First-principles data

1. Ti₄PAsBiSb (space group No. 10), +1.5% biaxial strain parallel to (001): HISS+SOC cell volume per atom 18.9 Å3/atom
2. InAl3Sb4 (space group I-42m), +1% biaxial strain in the (100) plane: DFT-r2SCAN static relative permittivity 12.8
3. Pt4AgTiCu4 (space group Pmmm): DFT-r2SCAN cell volume per atom 14.0 Å3/atom
4. Cd₄Al₃GaAs₄O₄ (space group No. 1): DD-r²SCANH+SOC computed smallest direct gap 1.347 eV
5. SrLa2SnO6 (space group R-3): DFT-PBEsol computed VBM–CBM gap 3.69 eV
6. aluminum monoxycarbide (Al₂CO) (space group No. 115): DFT-r2SCAN ρ 3.075 g/cc, mean NN distance 1.924 Å, cell length a 3.272 Å, cell length c 4.133 Å, shortest distance between aluminum and a neighbouring atom 1.912 Å [measured: Al2CO (wurtzite, P63mc): density 3.09 g/cm³ (X-ray density)]
7. Ag-Cu-Al compound AgCuAl₄ (space group No. 123): r²SCAN+SOC cell volume per atom 17.1 Å3/atom
8. BaAuGa3 (space group I4mm): DFT-r2SCAN density of states within about 0.2 eV of the Fermi energy 0.395 states/eV per atom, Drude plasma energy ħω_p averaged over directions 5.402 eV, ωp (basal plane) 5.820 eV, bare c-axis plasma frequency ωp,c 4.451 eV, direction-averaged ρλ 13.76 10⁻¹⁶ Ω m², product of resistivity and electron mean free path in the ab plane 11.56 10⁻¹⁶ Ω m²
9. ScCo2Sn (space group Fm-3m), at 20 GPa: HISS (remark: doubtful) cell volume per atom 14.1 Å3/atom [measured: ScCo2Sn (Fm-3m) at ambient pressure: volume 14.81 Å³/atom (diffraction)]
10. GeAs₂Te₄ (space group No. 166), under uniaxial strain of -3.6% in the [11̄00] direction, other dimensions fixed: CAM-B3LYP computed VBM–CBM gap 1.65 eV
11. ordered Hg₀.₂₅Mg₀.₇₅Te (space group No. 38): DD-RSH-CAM computed VBM–CBM gap 2.13 eV
12. ordered Ba₀.₂₅Ca₀.₇₅Si₂ (space group No. 155): DFT-PBEsol softest optical mode frequency at q = 0 (negative if unstable) 68.40 1/cm
13. scandium indium gallium nitride Sc₃In₃Ga₂N₈ (space group No. 10): DFT-r2SCAN (remark: doubtful) hole effective mass (harmonic mean over directions) 0.494 mₑ
14. cesium beryllium arsenide CsBeAs (space group No. 187): WC bulk modulus K 40 GPa
15. Sr2MnTeO6 (space group I4/m): DFT-PBEsol (remark: not the ground state) largest local magnetic moment (spin contribution) 4.074 Bohr magnetons
16. B3N2P (space group Imm2): BLYP average electron effective mass 0.37 mₑ
17. zirconium molybdenum nitride Zr₃MoN₄ (space group No. 25): PET-OMat-S (machine-learned potential) (remark: without LO-TO splitting) top zone-centre optical mode 630 1/cm
18. Tl₂PdCl₃Br (space group No. 38), under uniaxial strain of +1.6% in the [001] direction, other dimensions fixed: DSH+SOC computed smallest direct gap 3.918 eV
19. Mn-Al compound MnAl₅ (space group No. 189): DFT (LDA) heat of formation -0.13 eV/atom
20. BeGePAs (space group No. 9): HSEsol+SOC average electron effective mass 0.32 mₑ
21. SnFe3Ge2 (space group P6/mmm): LDA (VWN) computed VBM–CBM gap 0.00 eV
22. calcium vanadium boride CaVB₄ (space group No. 191): SevenNet-0 (machine-learned potential) softest optical mode frequency at q = 0 (negative if unstable) 176.6 1/cm
23. SnSi4C5 (space group I-4m2): PET-MAD-S 1.6+D3(BJ) (machine-learned potential) (remark: without LO-TO splitting) top zone-centre optical mode 880 1/cm
24. strontium lead phosphide SrPbP (space group No. 129), P = 3 GPa: PET-MAD-S 1.6 (machine-learned potential) softest optical mode frequency at q = 0 (negative if unstable) 28.32 1/cm
25. Mg-Ir-Zn compound MgIrZn (space group No. 74): DFT-r2SCAN ρ(300 K) 19.3 μΩ cm
26. TiPtRu2 (space group P4/mmm): DFT-r2SCAN ρ(300 K) 20.0 μΩ cm
27. zirconium palladium arsenide ZrPd₅As (space group No. 123): OFR2 heat of formation -0.65 eV/atom
28. Zr3NbZn2 (space group P4/mmm): MACE-MPA-0 (machine-learned potential) Hill shear modulus 38.34 GPa, Hill-averaged Young's modulus 102.1 GPa, elastic constant C11 148.1 GPa, elastic constant C12 101.2 GPa, elastic constant C13 76.79 GPa, elastic constant C33 118.0 GPa
29. yttrium hafnium tantalum oxide YHf₂TaO₈ (space group No. 119): r²SCAN+D3(BJ) softest optical mode frequency at q = 0 (negative if unstable) -95.86 1/cm, average high-frequency dielectric constant 4.461, direction-averaged n(0) 2.112, birefringence n∥ − n⊥ relative to the optic axis 0.131
30. sodium indium chloride Na₃InCl₆ (space group No. 148): DFT-PBEsol average electron effective mass 0.61 mₑ
31. Ta₂Nb₂CN (space group No. 156): PET-OMat-S (machine-learned potential) cell volume per atom 13.9 Å3/atom
32. ordered PtI₀.₅Br₁.₅ (space group No. 1), -1% biaxial strain parallel to (001): DFT-r2SCAN softest optical mode frequency at q = 0 (negative if unstable) 30.04 1/cm, average high-frequency dielectric constant 6.375, direction-averaged n(0) 2.525